Computed values

Compound; Space group; System; Theory; Result; lab value
HfRu2Cu; P4/mmm; -; r²SCAN; "a 3.916 Å; length of lattice vector c 3.800 Å; ρ 12.66 g/cc; average nearest-neighbor distance ⟨dNN⟩ 2.728 Å; shortest Ru–neighbor distance in the first coordination shell 2.728 Å; maximum first-shell Ru–neighbour separation r_max 2.769 Å"; -
In2Al3P5; R3m; -1% biaxial strain in the (0001) plane; PBEsol; "a 3.941 Å; length of lattice vector c 49.14 Å; ρ 3.507 g/cc; average nearest-neighbor distance ⟨dNN⟩ 2.402 Å; shortest P–neighbor distance in the first coordination shell 2.352 Å; maximum first-shell P–neighbour separation r_max 2.542 Å"; -
C23H12F3NO6S4; P-1; -; rVV10; "a 7.925 Å; lattice parameter b 7.946 Å; length of lattice vector c 18.24 Å; ρ 1.777 g/cc; average nearest-neighbor distance ⟨dNN⟩ 1.266 Å; shortest O–neighbor distance in the first coordination shell 1.220 Å"; a = 7.927, b = 8.443, c = 18.761 Å (single crystal, 300 K, single-crystal X-ray diffraction, on the paper's own axes)
Ga3B3As4Bi2; P3m1; +4.5% uniaxial strain along [11-20]; r²SCAN; "a 3.879 Å; length of lattice vector c 18.96 Å; ρ 6.274 g/cc; average nearest-neighbor distance ⟨dNN⟩ 2.268 Å; shortest Ga–neighbor distance in the first coordination shell 2.408 Å; mean ε_trans -0.880 %"; -
Cu2NiSn; R3m; at 10 GPa; r²SCAN; "a 4.159 Å; length of lattice vector c 20.39 Å; ρ 9.930 g/cc; average nearest-neighbor distance ⟨dNN⟩ 2.515 Å; shortest Sn–neighbor distance in the first coordination shell 2.504 Å; maximum first-shell Sn–neighbour separation r_max 2.999 Å"; -
Mg3HgS4; P-43m; -; r²SCAN; "a 5.719 Å; ρ 3.567 g/cc; average nearest-neighbor distance ⟨dNN⟩ 2.462 Å"; -
CoRh; Pnma; -; r²SCAN; "a 4.607 Å; lattice parameter b 4.203 Å; length of lattice vector c 5.203 Å; ρ 10.67 g/cc; average nearest-neighbor distance ⟨dNN⟩ 2.570 Å"; -
Hf2FeCo6; C2/m; +3% biaxial strain in the (010) plane; PBEsol; "a 4.774 Å; lattice parameter b 7.816 Å; length of lattice vector c 6.368 Å; ρ 11.15 g/cc; average nearest-neighbor distance ⟨dNN⟩ 2.428 Å; shortest Fe–neighbor distance in the first coordination shell 2.290 Å"; -
Si2GeC3; Cm; -1.6% biaxial strain in the (100) plane; r²SCAN; "a 31.28 Å; lattice parameter b 3.078 Å; length of lattice vector c 5.329 Å; ρ 4.331 g/cc; average nearest-neighbor distance ⟨dNN⟩ 1.882 Å; shortest Ge–neighbor distance in the first coordination shell 1.913 Å"; -
Zr3Mo2C2N3; R3m; at 5 GPa; r²SCAN; "a 3.233 Å; ρ 7.700 g/cc; average nearest-neighbor distance ⟨dNN⟩ 2.207 Å; mean distance between the zirconium site and the 6 closest atoms 2.283 Å"; -
Au2Al2C3; R3m; at 4.5 GPa; r²SCAN; "a 3.361 Å; length of lattice vector c 27.86 Å; ρ 8.848 g/cc; average nearest-neighbor distance ⟨dNN⟩ 1.989 Å; shortest Al–neighbor distance in the first coordination shell 1.946 Å; maximum first-shell Al–neighbour separation r_max 2.088 Å"; -
SrN; C2/m; -; r²SCAN; "a 13.59 Å; lattice parameter b 3.772 Å; length of lattice vector c 6.740 Å; ρ 3.921 g/cc; average nearest-neighbor distance ⟨dNN⟩ 2.235 Å; β (conventional cell) 94.81 °"; a = 13.46, b = 3.81, c = 6.723 Å (diffraction, on the paper's own axes)
PdPt2NiGe2; P3m1; at 4.5 GPa; r²SCAN; "a 3.989 Å; length of lattice vector c 6.394 Å; ρ 13.21 g/cc; average nearest-neighbor distance ⟨dNN⟩ 2.436 Å; shortest Ni–neighbor distance in the first coordination shell 2.365 Å; maximum first-shell Ni–neighbour separation r_max 2.747 Å"; -
ecandrewsite (ZnTiO3); -; -; HSE06; "a 5.073 Å; length of lattice vector c 13.93 Å; ρ 5.173 g/cc; average nearest-neighbor distance ⟨dNN⟩ 1.900 Å; shortest O–neighbor distance in the first coordination shell 1.867 Å; maximum first-shell O–neighbour separation r_max 2.245 Å"; a = 5.078, c = 13.924 Å (single crystal, single-crystal X-ray diffraction), density = 5.16 g/cm³
FePdNi4; C2/m; -; PBEsol; "a 7.965 Å; lattice parameter b 3.534 Å; length of lattice vector c 5.079 Å; ρ 9.738 g/cc; average nearest-neighbor distance ⟨dNN⟩ 2.470 Å; β (conventional cell) 108.7 °"; -
BaTa2Se2S4; Cm; at 2 GPa; HSE06; "a 11.63 Å; lattice parameter b 4.676 Å; length of lattice vector c 9.366 Å; ρ 5.427 g/cc; average nearest-neighbor distance ⟨dNN⟩ 2.407 Å; shortest Ta–neighbor distance in the first coordination shell 2.240 Å"; -